First-principles data

DFT (r2SCAN) predicts that spinel CdY2S4 (Fd-3m, #227) (under biaxial strain of -1.5% in the (001) plane) has a computed minimum vertical band gap of 1.546 eV.
PBE+D3(BJ) predicts that Mo4S2Se3Te3 (Pm) has a distance from selenium to the closest atom in its first coordination shell of 2.515 Å and a maximum first-shell Se–neighbour separation r_max of 2.635 Å.
DFT (LDA) predicts that Hg2CdMg2Te5 (I-4m2, #119) (under biaxial strain of -3% in the (110) plane) has a cell volume per atom of 32.4 Å^3/atom.
HSE06@PBE gives CuAu-ordered AlGaN2 (P-4m2) (-2% biaxial strain in the (001) plane) a computed minimum vertical band gap of 4.280 eV.
optB88-vdW gives GeBi2Te4 (I-4m2, #119) a cell volume per atom of 35.0 Å^3/atom. Experiment gives GeBi2Te4 (R-3m) a volume of 29.61 Å³/atom (diffraction).
optB86b-vdW predicts that Ge5Si (Imm2, #44) (under biaxial strain of -0.75% in the (001) plane) has a total energy per atom referenced to zero strain of 1.054 meV/atom and an average in-plane stress (tensile positive) of -0.957 GPa.
SevenNet-0 (machine-learned potential) gives Tl6SiGeF14 (Cmmm) (at 3 GPa) a cell volume per atom of 16.3 Å^3/atom.
DFT (r2SCAN) gives FeCo (P-6m2, #187) a Debye temperature Θ_D from the average sound velocity of 620.1 K.
DFT-PBE gives Nb4TaN5 (R-3m, #166) (at 3 gigapascals) (remark: doubtful) a DOS within ~0.2 eV of E_F of 0.422 states/eV per atom.
bond-order (force field) predicts that Cd2TeSe (P-4m2, #115) (under biaxial strain of -1.5% in the (001) plane) has a total energy per atom referenced to zero strain of 2.118 meV/atom and an average in-plane stress (tensile positive) of -0.783 GPa.
DFT-PBEsol gives TiCd (P4/nmm) a cell volume per atom of 18.2 Å^3/atom. Experiment gives TiCd (P4/nmm) a volume of 18.88 Å³/atom (diffraction).
DFT (LDA) predicts that Y2ScLaO6 (R3, #146) (at the lattice parameters of LaScBi2O6) has a computed energy gap of 3.76 eV.